DFT results

## 4H-zinc(II) sulfide (P6_3mc, no. 186), at 7.5 GPa
PBEsol results
remark: without LO-TO splitting
ω_max(Γ): 377 cm-1
measured: ZnS (F-43m) at ambient pressure: highest zone-centre phonon 276.9 cm⁻¹ (inelastic neutron scattering at room temperature)

## V2CSn (R-3m, no. 166)
SevenNet-0 (machine-learned potential) results
remark: without LO-TO splitting
ω_max(Γ): 518 cm-1

## MnNi3S4 (P-43m)
MACE-MPA-0 (machine-learned potential) results
remark: without LO-TO splitting
ω_max(Γ): 394 cm-1

## Al2Ga3PAs4 (R3m, no. 160), [11-20] axis strained uniaxially by -2.4%
r2SCAN results
remark: without LO-TO splitting
ω_max(Γ): 390 cm-1

## PtPdW (Cmcm, no. 63)
EAM (force field) results
remark: without LO-TO splitting
ω_max(Γ): 172 cm-1

## Ba5Sb2OTe (P4/mmm)
SevenNet-0 (machine-learned potential) results
remark: without LO-TO splitting
ω_max(Γ): 233 cm-1

## Au2C (P6_3/mmc, no. 194)
r2SCAN results
remark: without LO-TO splitting
ω_max(Γ): 234 cm-1

## PbSnHg2P4 (I-4, no. 82)
PET-OMat-S (machine-learned potential) results
remark: without LO-TO splitting
ω_max(Γ): 310 cm-1

## Ga4PAs2Sb (I-4, no. 82), [110] axis strained uniaxially by -1%
PBEsol results
remark: without LO-TO splitting
ω_max(Γ): 337 cm-1

## CuNiSr2Sb2 (P-6m2, no. 187), (0001)-plane biaxial strain: -1.2%
PBEsol results
remark: without LO-TO splitting
ω_max(Γ): 232 cm-1

## ZnMg6O7 (I4/mmm, no. 139), (110)-plane biaxial strain: +0.8%
PBEsol results
remark: without LO-TO splitting
ω_max(Γ): 647 cm-1

## MnSr2O3 (Immm, no. 71)
SevenNet-0 (machine-learned potential) results
remark: without LO-TO splitting
ω_max(Γ): 436 cm-1

## Y4AsP2Se (P2/m), -1.5% biaxial strain in the (001) plane
PBEsol results
remark: without LO-TO splitting
ω_max(Γ): 314 cm-1

## SnSi5 (P3m1)
PET-MAD-S 1.6 (machine-learned potential) results
remark: without LO-TO splitting
ω_max(Γ): 495 cm-1

## GaZn2Au6Hf3 (Immm, no. 71)
PBEsol results
remark: without LO-TO splitting
ω_max(Γ): 154 cm-1

## palladium diarsenide (PdAs2) (C2/c, no. 15)
PET-OMAD-S (machine-learned potential) results
remark: without LO-TO splitting
ω_max(Γ): 269 cm-1

## palladium diselenide (PdSe2) (P2_1/c, no. 14), (001)-plane biaxial strain: -1%
LDA results
remark: without LO-TO splitting
ω_max(Γ): 246 cm-1
measured: unstrained PdSe2 (orthorhombic puckered pentagonal layered, Pbca): highest zone-centre phonon 271.5 cm⁻¹ (300 K, Raman)

## WPbBaO6 (P312, no. 149)
PBEsol results
remark: without LO-TO splitting
ω_max(Γ): 749 cm-1

## Mo2VTi2 (R-3m, no. 166)
r2SCAN results
remark: without LO-TO splitting
ω_max(Γ): 264 cm-1

## AgCuZnSiS4 (I-4)
HSE03+SOC results
remark: without LO-TO splitting
ω_max(Γ): 508 cm-1

## PtAgSrSi2 (I-4m2, no. 119)
PBEsol results
remark: without LO-TO splitting
ω_max(Γ): 357 cm-1

## AlNi2Mo (P6_3/mmc, no. 194)
PBEsol results
remark: without LO-TO splitting
ω_max(Γ): 403 cm-1

## ZnCsAs (P6_3/mmc, no. 194)
vdW-DF-cx results
remark: without LO-TO splitting
ω_max(Γ): 231 cm-1

## CoP (I41md)
PBEsol results
remark: without LO-TO splitting
ω_max(Γ): 384 cm-1